DFT results

AuGa3As2Se2 (#115) was studied in SCAN, where its theoretical E_gap equals 0.00 eV.
Within PBEsol, α-Ti2O3 (-1.5% uniaxial strain parallel to [1-100]) is found to have an atomic volume of 10.2 Å³ per atom. In experiments on unstrained Ti2O3 (R-3c), the volume is 10.53 Å³/atom (diffraction).
Within r²SCAN+SOC, Mo3Se2S2Te2 (Cm) is found to have a theoretical E_gap of 0.79 eV.
Within PBEsol, the molybdenum cobalt germanide Mo2CoGe (#216) (same cell size and shape as Fe2CoGe) is found to have an average nearest-neighbor distance ⟨dNN⟩ of 2.447 Å and an average nearest-neighbor distance at the 8-coordinate Mo site of 2.447 Å.
intermetallic Hf3Zr3GaBi2 (#189) (biaxially strained by +3% in the (11-20) plane) was studied in r2SCAN, where its atomic volume equals 23.1 Å³ per atom.
C14H16Cl2N2O6 (#2) (P = 2 GPa) was studied in r²SCAN+D3(BJ) (remark: doubtful), where its conduction-band effective mass equals 6.35 m_0.
Within PBEsol, Cd3Mg5Se4Te4 (#160) is found to have a ΔEf of -0.79 eV atom⁻¹.
Within r2SCAN, the iron palladium antimonide FePd6Sb (#123) (biaxially strained by +1.5% in the (001) plane) is found to have a DOS within ~0.2 eV of EF of 0.543 states/eV per atom, a near-EF spin polarization of -40.31 % and a highest spin magnetic moment among all atomic sites of 3.588 Bohr magnetons.
Ta2CrCo (P4/mmm) was studied in HSE06, where its elastic modulus C13 equals 131.5 GPa, its elastic modulus C33 equals 444.8 GPa, its elastic modulus C44 equals 71.56 GPa, its VRH Poisson's ratio equals 0.333, its vL (polycrystal) equals 5.114 km s⁻¹ and its transverse sound velocity vt of the polycrystalline aggregate equals 2.558 km s⁻¹.
Within PBEsol, MgCd2Hg2Te5 (Imm2) (remark: doubtful: the gap is so narrow that the bands may be inverted) is found to have a conduction-band effective mass of 0.03 m_0.
Ru5Ge (Cmmm) (+3% shear strain between [001] and [100]) was studied in r2SCAN, where its average nearest-neighbor distance ⟨dNN⟩ equals 2.596 Å, its shortest center-to-vertex distance in the Ge coordination polyhedron equals 2.634 Å and its maximum first-shell bond length around germanium equals 2.781 Å.
Within HSE06, the magnesium cobalt copper oxide Mg2CoCu3O6 (#6) (uud state) (remark: doubtful: the run may have ended in a false, metastable or unconverged electronic or spin state) is found to have a magnetic moment per atom of 0.11 μ_B/atom.
Within r2SCAN, Nb4Mn3Fe (Pmmm) is found to have a magnetic moment per atom of 0.15 μ_B/atom.
Within r2SCAN, Sb2O5 (#15) is found to have an atomic volume of 11.5 Å³ per atom. When Sb2O5 (C2/c) is measured, the volume is 11.37 Å³/atom (diffraction).
Cd3ZnS4 (R-3m) (at 8 GPa) was studied in r2SCAN, where its median photon energy hν for optical transitions equals 5.357 eV.
Within PBEsol, HgGe2SnTe4 (#65) is found to have an atomic volume of 27.3 Å³ per atom.
Within r2SCAN, intermetallic Sr4Li3Sn (#25) (remark: doubtful: the cell isn't fully relaxed) is found to have a DOS within ~0.2 eV of EF of 0.780 states/eV per atom.
Cs2SO3 (#164) was studied in HSE06, where its theoretical lowest direct bandgap equals 5.785 eV.
the lanthanum yttrium boride LaY2B6 (#166) (+3% biaxial strain in (0001), no Poisson relaxation) was studied in mBEEF (remark: doubtful), where its energy difference ΔE with respect to the unstrained lattice equals 17.90 meV per atom.
Within r2SCAN, the lutetium molybdenum carbide Lu2Mo2C3 (#12) is found to have a unit cell dimension a of 11.22 Å, a cell length b of 3.335 Å, a lattice constant c of 5.587 Å, a mass density of 9.716 g/cm³, an average nearest-neighbor distance ⟨dNN⟩ of 2.141 Å and a conventional-cell β of 109.1 deg.
Ge4SeTe3 (Pmc21) (-1.5% biaxial strain in the (001) plane) was studied in HSE03, where its theoretical E_gap equals 0.36 eV.
the cesium rubidium selenide Cs3RbSe2 (#72) was studied in PBEsol, where its total energy with respect to the P-4m2-ordered phase equals -2.759 meV per atom.
C13H11Br2N2Sb (#8) (biaxially strained by +0.8% in the (001) plane) was studied in PBEsol (remark: doubtful), where its orientationally averaged effective hole mass (harmonic average) equals 8.118 m_0.
C6H10INO2 (P-1) was studied in HSE06+D3(BJ), where its conduction-band effective mass equals 3.45 m_0.